Formula; Symmetry; System; measured; Theory; Remark; Result
AlBaSiH; P3m1, No. 156; +1% equibiaxial strain in (0001); -; revPBE; -; m_e* 0.28 mₑ
Bi6PbTe10; R-3m, No. 166; -0.75% equibiaxial strain in (0001); -; PBE+D3(BJ); -; theoretical band gap E_g 0.34 eV
Ta2As3P; Cm; -1% uniaxial strain along [001]; -; PET-OMat-S (machine-learned potential); without LO-TO splitting; top zone-centre optical mode 320 cm^-1
TiSiO4; Cmmm, No. 65; -; -; DFT-PBE; without LO-TO splitting; top zone-centre optical mode 826 cm^-1
Ga2PSb; Ima2, No. 46; -; -; DFT-r2SCAN; -; E_form -0.30 eV atom⁻¹
Co4N; Pm-3m; +2.4% uniaxial strain along [111]; -; DFT-PBEsol; -; magnetization M 1.23 μB per atom
Zn6SeTe5; Cmmm; -; -; DFT-r2SCAN; -; "volumetric mass density 6.657 g cm⁻³; average nearest-neighbor distance 2.738 angstrom; lattice constant a 5.612 angstrom; b-axis length 17.60 angstrom; length of lattice vector c 5.603 angstrom; average of the 6 shortest interatomic distances from the Zn site 2.851 angstrom"
Sc2InAlO6; R3; R3 order with 77% unlike pairs; -; DFT-PBE; -; total energy with respect to the R3 configuration with 54% unlike-atom pairs 6.787 meV/atom
TiCaO3; Cmcm, No. 63; -; TiCaO3 (orthorhombic perovskite, Pnma): smallest direct gap = 3.5 eV (Gamma-Gamma, approximate); DFT-PBE; -; theoretical smallest direct gap 2.152 eV
Mo2SSe3; P3m1, No. 156; -1% equibiaxial strain in (0001); -; GFN1-xTB (tight binding); doubtful: it relaxed to a cell whose proportions differ from the given one's by over 8%; volume 19.3 A^3/atom
Sn3Ge4C; P3m1, No. 156; -1.5% equibiaxial strain in (10-10); -; DFT (LDA); -; "D(E) averaged from about 0.2 eV below to about 0.2 eV above E_F 0.088 states/eV per atom; energy difference ΔE with respect to the unstrained lattice 5.203 meV/atom; mean in-plane stress σ_∥ (positive = tensile) -2.450 GPa"
t-Te; -; +2% equibiaxial strain in (0001); unstrained Te (P3221): highest zone-centre phonon = 142 cm⁻¹ (Raman); PBE+D3(BJ); without LO-TO splitting; top zone-centre optical mode 129 cm^-1
Rb5PF2; P4/mmm; -; -; PET-MAD-S 1.6+D3(BJ) (machine-learned potential); -; E_form -1.55 eV atom⁻¹
NiCoFeMn; Pmm2, No. 25; -; -; DFT-PBEsol; -; "lattice constant a 2.481 angstrom; b-axis length 3.470 angstrom; length of lattice vector c 4.946 angstrom; volumetric mass density 8.907 g cm⁻³; average nearest-neighbor distance 2.452 angstrom"
Ti3NbSi2Ge2; Pm, No. 6; +3% equibiaxial strain in (001); -; DFT-PBE; -; "electronic density of states at the Fermi level N(E_F) 0.660 states/eV per atom; energy difference ΔE with respect to the unstrained lattice 12.71 meV/atom; mean in-plane stress σ_∥ (positive = tensile) 4.078 GPa"
Fe4Ti5Sb4; R3m, No. 160; -; -; DFT-PBE; -; "lattice constant a 4.273 angstrom; length of lattice vector c 41.29 angstrom"
Al3As2Sb; Imm2, No. 44; ε_[100] = +0.8%, uniaxial; -; DFT-PBEsol; -; "lattice constant a 4.167 angstrom; b-axis length 12.39 angstrom; length of lattice vector c 5.811 angstrom; volumetric mass density 3.903 g cm⁻³; average nearest-neighbor distance 2.493 angstrom; shortest Sb nearest-neighbour distance 2.632 angstrom"
trigonal Se; P3221, No. 154; -; -; revPBE; doubtful: it includes the strain energy of another functional's geometry; structural energy difference relative to the C2/m form -149.0 meV/atom
ZrHf3O8; Pmm2, No. 25; +0.75% equibiaxial strain in (100); -; WC; doubtful: the result may have an error that comes from the set-up or the analysis; m_e* 0.98 mₑ
wurtzite BeO; P63mc; -; band gap = 10.4 eV; DFT-PBE; -; theoretical band gap E_g 7.67 eV
CdRbSb; P4/nmm, No. 129; same cell size and shape as KCdSb; -; vdW-DF-cx; -; D(E) averaged from about 0.2 eV below to about 0.2 eV above E_F 0.076 states/eV per atom
Cu2S; P43212; -1% uniaxial strain along [110]; Cu2S (P21/c): band gap = 1.2 eV (p-type); PBE0; -; theoretical band gap E_g 2.42 eV
Pb2ZrTiO6; P4/mmm; -; -; DFT-r2SCAN; -; theoretical band gap E_g 2.03 eV
ZrSSe; -; 2D sheet, same cell size and shape as SnSSe; -; DFT-PBE; -; conduction band minimum below the vacuum level 5.14 eV
2H-WSSe; P63mc, No. 186; -; -; DFT-r2SCAN; doubtful: it includes the strain energy of another functional's geometry; E_form -0.73 eV atom⁻¹
Nb2Se5; Pbam, No. 55; under 2 GPa; -; revTPSS; -; D(E) averaged from about 0.4 eV below to about 0.4 eV above E_F 0.238 states/eV per atom
Pb2AlPd3Br2; Imm2, No. 44; under 3 GPa; -; rev-vdW-DF2; -; volume 22.4 A^3/atom
GaCuPCl; R3m, No. 160; ε_[0001] = +1.5%, uniaxial; -; DFT-PBE; -; "energy difference ΔE with respect to the unstrained lattice 1.120 meV/atom; uniaxial stress (tension positive) 1.241 GPa"
α-Si3N4; -; [0001]–[1-100] shear strain: +3.6%; unstrained Si3N4 (P31c): optical gap = 5.6 eV (powder, diffuse reflectance edge); PBE0@PBE; -; theoretical band gap E_g 6.72 eV
SrBaCl4; P4/mmm, No. 123; -; -; DFT (LDA); -; volume 27.8 A^3/atom
ZnHgSe2; P3m1, No. 156; -; -; DFT-HSE06; -; theoretical band gap E_g 0.67 eV
TlInS2-II; R-3m; -; volume = 23.39 Å³/atom (diffraction); MACE-MPA-0 (machine-learned potential); -; volume 24.8 A^3/atom